MgAuIn in F-43m by MACE-MPA-0 (machine-learned potential) → ΔHf -0.4 eV atom⁻¹
WPt2Ni in I4/mmm, (1 0 0) face, d_slab = 3.8 Å by MGGAC → workfunction 5.5 eV
K2Hg2AsSb in P3m1, (11-20) surface, 4.7 Å film by HSE → ionization potential 3.7 eV
SnGe4SiN8 in F-43m by GGA-PBEsol → stiffness matrix element C44 196.8 GPa, VRH Poisson's ratio 0.245, Vickers hardness (empirical model) 21.53 GPa
Mg4Pt2PdAg in R-3m, neutral point defect v_Pd, supercell size: 32 atoms by HSE → DOS within ~0.4 eV of EF 0.285 states/eV per atom
scheelite-type YVO4 in I41/a, Zn substituting for V, 1 in 4 by B1WC → calculated max. energy gap near EF 1.887 eV, calculated highest occupied to lowest unoccupied eigenvalue gap 0.391 eV, net spin magnetisation per cell 1.001 Bohr magnetons, maximum site-projected spin moment 0.652 Bohr magnetons; vs experimental value: undoped YVO4 (zircon, I41/amd): band gap = 3.8 eV (single crystal, optical absorption and reflectance)
HfTe2 in R-3m, two-dimensional structure, 3L by GAM → DOS within ~0.2 eV of EF 0.259 states/eV per atom
Zr6MoW3 in Amm2 by HSE → DOS within ~0.4 eV of EF 1.074 states/eV per atom
BaFeN3 in P-1, neutral point defect v_N (site 1 of 3), 30-atom cell, chemical potentials of the pure elements by mBEEF (remark: doubtful: it includes the strain energy of another functional's geometry) → formation enthalpy 0.6 eV
Pd5BiAs in P4/mmm, neutral Bi-on-As antisite, 28-atom cell by GGA-PBEsol → DOS within ~0.4 eV of EF 0.527 states/eV per atom
Sc4MoWO12 in Amm2 by LDA (remark: doubtful) → hole eff. mass (directional harmonic avg.) 1.912 m₀
LaRhGa3 in I4mm by PET-OMAD-S (machine-learned potential) → bulk modulus 87 GPa
AgCuF6 in R-3, (11-20) face, d_slab = 10.5 Å by GGA-PBEsol → net spin moment 0.0 μ_B/atom
CdHg4SSe4 in Imm2, (0 1 0) face, d_slab = 6.5 Å by HSE → calculated smallest direct gap 1.357 eV
Rb2TeAt6 in I4/m, (1 0 1) face, d_slab = 6.7 Å by HSE → specific surface energy 0.0 J/m2
MgVO3 in Cmcm, Al substituting for Mg, 1 in 6 by HSE (remark: doubtful) → calculated max. energy gap near EF 1.765 eV
HfTiNi2 in P2_1/m by HSE → DOS within ~0.2 eV of EF 0.437 states/eV per atom
Ba3As2P in P-62m, neutral O interstitial, 36-atom cell by r²SCAN → calculated max. energy gap near EF 0.546 eV, calculated highest occupied to lowest unoccupied eigenvalue gap 0.546 eV
Hf4GaAsN2 in P-6m2, neutral Hf interstitial, 32-atom cell by LDA → DOS within ~0.4 eV of EF 0.367 states/eV per atom
W2Mo4C5Si in P3m1, point defect Ga_Si, 1 out of 4 by rev-vdW-DF2 (remark: doubtful: it includes the strain energy of another functional's geometry) → ΔE_sub 0.1 eV
β-MoGe2 in I4/mmm, (100) surface, 4.9 Å film by r²SCAN → mean nearest-neighbour (NN) spacing 2.520 angstrom, film thickness measured between the outermost atomic centers 3.526 angstrom, shortest interatomic distance 2.307 angstrom
Be12Mo in I4/mmm, neutral point defect Mo_Be (12-fold site), 52-atom host supercell, Mo-rich regime by GGA-PBEsol → formation enthalpy 3.4 eV
MgAg2Al2 in P-1 by SOGGA → DOS within ~0.4 eV of EF 0.273 states/eV per atom
Y6PSe3S2 in C2/m, (0 1 0) face, d_slab = 5.9 Å by r²SCAN (remark: doubtful) → DOS within ~0.2 eV of EF 0.500 states/eV per atom